compound & space group & case & method & remark & result & experimental value \\
\hline
BaOsCl6 & P-1 & - & r2SCAN+rVV10 & - & density 4.27 g cm⁻³; energy relative to competing phases 43 meV/atom; atomization energy per atom 3.85 eV/atom & - \\
Cs6PtSeI2 & P4/nmm & - & r2SCAN+rVV10 & the crystal is unstable & decomposition energy for loss of solid I 3.33 eV per I atom & - \\
titanium beryllium germanide (Ti2BeGe2) & P4/mbm & - & DFT-r2SCAN & - & incompressibility 127 GPa & - \\
Hf2N2S & P-3m1 & - & r2SCAN, on the structure from HSE06 & - & optical relative permittivity at the r²SCAN level 7.92 & - \\
lithium yttrium cadmium arsenide (LiYCdAs2) & P3m1 & - & DFT-r2SCAN & - & E_f -1.04 eV/atom & - \\
Cs2LiIrCl6 & P-3m1 & - & r2SCAN+rVV10 & - & density 4.31 g cm⁻³; energy relative to competing phases -44 meV/atom; atomization energy per atom 3.62 eV/atom & - \\
iron titanium oxide (Fe5Ti3O12) & P1 & transition: Curie & r2SCAN+U fit to orders & - & mean-field TC from exchange constants fitted to the energies of magnetic configurations 489 K & - \\
GdSeF & P4/nmm & - & DFT-PBE & - & density 7.58 g cm⁻³; energy relative to competing phases 4 meV/atom; atomization energy per atom 5.34 eV/atom & - \\
Ra2YGaTe5 & P-1 & - & DFT-r2SCAN & - & calculated bandgap energy 1.52 eV & - \\
TlCuPSe3 & P21/c & - & DFT-r2SCAN & - & volume 25.6 A^3/atom & volume = 24.70 Å³/atom (175 K, diffraction) \\
holmium lutetium scandium sulfide (Ho2LuScS6) & R3 & - & r2SCAN+rVV10 & 4f levels left out & calculated lowest direct bandgap 2.84 eV & - \\
yttrium iron aluminum oxide (Y3Fe2Al3O12) & Ia-3d & compare: mixture & DFT-PBEsol & - & V0 (PBEsol) 11.21 A^3/atom; formation energy calculated with the PBEsol functional -2.838 eV/atom; largest magnetic moment on any atom in GGA-PBEsol 3.81 μ_B & - \\
UIrGe2 & Immm & - & DFT-PBE & - & E_f -0.45 eV/atom & - \\
thallium manganese fluoride (TlMnF4) & C2/c & - & r2SCAN+U & the magnetic order is undecided & largest site-resolved magnetic moment 3.30 μ_B; Js 0.51 T; lowest energy among non-FM spin configurations, referenced to FM 0.0 meV per magnetic atom & TlMnF4 (phase not stated): ordered moment = 3.13 μB (for Mn, 1.34 K, neutron powder diffraction) \\
CsInCl2F2 & P4/mmm & - & DFT-HSE06 & - & calculated bandgap energy 5.00 eV & - \\
SrEuZr2O6 & Pmn21 & - & DFT-r2SCAN & - & E_f -3.58 eV/atom & - \\
intermetallic ErNiAl4 & Cmcm & - & DFT-r2SCAN & - & density 5.51 g cm⁻³; energy relative to competing phases -1 meV/atom; density of states at the Fermi energy 0.31 per eV per atom & - \\
triclinic RuP4 & - & - & r2SCAN+rVV10 & - & volume 15.5 A^3/atom & volume = 15.44 Å³/atom (diffraction) \\
MnFeO2(OH)2 & P1 & - & r2SCAN+U+rVV10 & the magnetic order is undecided & largest site-resolved magnetic moment 3.96 μ_B; Js 0.00 T; lowest energy among non-FM spin configurations, referenced to FM -99 meV per magnetic atom & - \\
barium bismuth sulfide (Ba4Bi2S) & P21/c & - & DFT-PBE & - & E_f -1.25 eV/atom & - \\
lanthanum iodide (LaI9) & R-3c & - & r2SCAN+rVV10 & - & E_f -0.58 eV/atom & - \\
lanthanum yttrium niobium oxide (LaYNb2O8) & C2 & - & DFT-r2SCAN & - & volume 13.1 A^3/atom & - \\
LuY2O4Br & P4/mmm & - & DFT-HSE06 & - & volume 17.0 A^3/atom & - \\
MgCd2TeO6 & R3 & - & r2SCANh & - & volume 12.2 A^3/atom & - \\
LuMoO4(OH) & P-1 & - & DFT-r2SCAN & - & high-frequency dielectric constant ε∞ (r2SCAN) 3.87 & - \\
intermetallic Ti4CrGa3 & I4/mcm & double counting: fixed, kelvin: 600 & PBEsol+DMFT at 600 K with a fixed double counting & - & magnetic-ion character at the poorer band edge in DMFT, set to 0 if gapless or if a wide band determines the gap 0.0 % & - \\
cesium iron chloride (Cs2FeCl5) & P4/mmm & transition: Néel & r2SCAN+U+rVV10 fit to orders, mean field & - & Néel temperature in the mean-field approximation from a fit to the energies of magnetic configurations 380 K & - \\
SrIr2PtIn4 & P4/mmm & - & DFT-r2SCAN & - & E_f -0.48 eV/atom & - \\
NdAl2Si2 & P-3m1 & - & DFT-PBE & - & volume 21.2 A^3/atom & - \\
pentlandite-type Co9Se8 & - & - & r2SCAN+rVV10 & - & E_f -0.20 eV/atom & formation enthalpy = -617.6 kJ/mol (298.15 K, direct synthesis calorimetry) \\
LaCO & C2/m & - & vdW-DF3-opt2 & - & density 5.43 g cm⁻³; energy relative to competing phases 54 meV/atom & - \\
potassium bismuth bromide (KBi2Br7) & P-1 & - & HSEsol & - & total magnetic moment per atom 0.00 μB per atom & - \\